DFT (r2SCAN) gives rhombohedral WNb$_{2}$B$_{6}$ (R$\bar{3}$m, no. 166) a crystallographic density D$_{x}$ of 8.846 g cm⁻³, an average nearest-neighbour interatomic distance of 1.967 angstrom, a cell parameter a of 5.320 angstrom, a unit cell dimension c of 9.982 angstrom, a Nb–neighbour distance averaged over the 12 closest atoms of 2.435 angstrom and a W–neighbour distance averaged over the 12 closest atoms of 2.427 angstrom.

DFT (PBEsol) gives C15 Ir$_{2}$Y a crystallographic density D$_{x}$ of 14.94 g cm⁻³, an average nearest-neighbour interatomic distance of 2.802 angstrom, a cell parameter a of 7.494 angstrom and an average Y-site bond length (16 nearest neighbors) of 3.141 angstrom. In the lab, it shows a = 7.524 Å (C15 Cu2Mg type).

hybrid DFT (HSE06) gives MgCdZnSe3 (R3m) a crystallographic density D$_{x}$ of 4.646 g cm⁻³, an average nearest-neighbour interatomic distance of 2.540 angstrom, a cell parameter a of 4.192 angstrom, a unit cell dimension c of 30.94 angstrom and an average Se-site bond length (4 nearest neighbors) of 2.572 angstrom.

DFT (r2SCAN) gives orthorhombic AlGa$_{3}$As$_{2}$Sb$_{2}$ (Pmm2, no. 25) a crystallographic density D$_{x}$ of 5.063 g cm⁻³, an average nearest-neighbour interatomic distance of 2.529 angstrom, a cell parameter a of 4.181 angstrom, a length of lattice vector b of 4.182 angstrom, a unit cell dimension c of 11.81 angstrom and an average As-site bond length (4 nearest neighbors) of 2.501 angstrom.

r2SCAN+rVV10 predicts that γ-HAlO$_{2}$ (Cmc2$_{1}$, no. 36) has a crystallographic density D$_{x}$ of 3.145 g cm⁻³, an average nearest-neighbour interatomic distance of 1.434 angstrom, a cell parameter a of 2.860 angstrom, a length of lattice vector b of 11.98 angstrom, a unit cell dimension c of 3.695 angstrom and an Al–neighbour distance averaged over the 6 closest atoms of 1.903 angstrom. As measured, HAlO2 (Cmc21) has a = 2.876, b = 12.24, c = 3.709 Å (diffraction, on the paper's own axes). As measured, HAlO2 (diaspore, Pnma) has a density of 3.44 g/cm³ (printed as specific gravity).

DFT (r2SCAN) predicts that cubic RuYRbH$_{6}$ (F$\bar{4}$3m, no. 216) has a crystallographic density D$_{x}$ of 4.487 g cm⁻³, an average nearest-neighbour interatomic distance of 1.922 angstrom, a cell parameter a of 7.469 angstrom and an average Rb-site bond length (12 nearest neighbors) of 2.645 angstrom.

DFT (r2SCAN) predicts that PbCd2Te3 (Imm2) has a crystallographic density D$_{x}$ of 5.756 g cm⁻³, an average nearest-neighbour interatomic distance of 2.885 angstrom, a cell parameter a of 4.685 angstrom, a length of lattice vector b of 14.74 angstrom, a unit cell dimension c of 6.808 angstrom and an average distance from the Te site to its first coordination shell of 2.900 angstrom.

DFT (r2SCAN) predicts that hexagonal AcCsO$_{2}$ (P6$_{3}$/mmc, no. 194) has a crystallographic density D$_{x}$ of 7.129 g cm⁻³, an average nearest-neighbour interatomic distance of 2.715 angstrom, a cell parameter a of 3.900 angstrom, a unit cell dimension c of 13.87 angstrom and an average O-site bond length (3 nearest neighbors) of 2.559 angstrom.

r2SCAN+D3(BJ) gives LiNCO (Cmcm) a crystallographic density D$_{x}$ of 1.921 g cm⁻³, an average nearest-neighbour interatomic distance of 1.456 angstrom, a cell parameter a of 3.126 angstrom, a length of lattice vector b of 10.10 angstrom and a unit cell dimension c of 5.362 angstrom.

DFT (r2SCAN) predicts that rhombohedral In$_{2}$Cu$_{3}$Te$_{2}$ (R$\bar{3}$m, no. 166) has a crystallographic density D$_{x}$ of 7.133 g cm⁻³, an average nearest-neighbour interatomic distance of 2.645 angstrom, a cell parameter a of 5.920 angstrom, a unit cell dimension c of 15.54 angstrom and an average Cu-site bond length (10 nearest neighbors) of 2.895 angstrom.

DFT (PBEsol) predicts that tetragonal SnGdC (P4/nmm, no. 129) has a crystallographic density D$_{x}$ of 7.695 g cm⁻³, an average nearest-neighbour interatomic distance of 2.572 angstrom, a cell parameter a of 3.851 angstrom, a unit cell dimension c of 8.379 angstrom and an average C-site bond length (4 nearest neighbors) of 2.313 angstrom.

DFT (r2SCAN) predicts that tetragonal Nb$_{2}$W$_{2}$Ta (I4/mmm, no. 139) has a crystallographic density D$_{x}$ of 14.33 g cm⁻³, an average nearest-neighbour interatomic distance of 2.782 angstrom, a cell parameter a of 3.237 angstrom, a unit cell dimension c of 16.25 angstrom and an average Nb-site bond length (8 nearest neighbors) of 2.823 angstrom.

DFT (r2SCAN) predicts that rhombohedral SnZnN$_{2}$ (R3m, no. 160) has a crystallographic density D$_{x}$ of 6.480 g cm⁻³, an average nearest-neighbour interatomic distance of 2.041 angstrom, a cell parameter a of 3.388 angstrom, a unit cell dimension c of 16.41 angstrom and an average Sn-site bond length (4 nearest neighbors) of 2.088 angstrom.

DFT (r2SCAN) predicts that zinc blende SrO has a crystallographic density D$_{x}$ of 3.952 g cm⁻³, an average nearest-neighbour interatomic distance of 2.418 angstrom, a cell parameter a of 5.584 angstrom and a closest interatomic contact involving strontium of 2.418 angstrom. In experiments on SrO (rock salt, Fm-3m), the density is 5.009 g/cm³ (298 K, X-ray density).

hybrid DFT (HSE06) predicts that monoclinic GaInAg$_{2}$GeO$_{6}$ (C2, no. 5) has a crystallographic density D$_{x}$ of 6.284 g cm⁻³, an average nearest-neighbour interatomic distance of 1.973 angstrom, a cell parameter a of 5.255 angstrom, a length of lattice vector b of 9.139 angstrom, a unit cell dimension c of 6.366 angstrom and a ∠(a, c) of the conventional cell of 100.5 °.

DFT (r2SCAN) gives hexagonal Sn$_{3}$Al$_{2}$Ba (P6/mmm, no. 191) a crystallographic density D$_{x}$ of 5.372 g cm⁻³, an average nearest-neighbour interatomic distance of 3.070 angstrom, a cell parameter a of 6.706 angstrom, a unit cell dimension c of 4.345 angstrom and an average Al-site bond length (6 nearest neighbors) of 2.910 angstrom.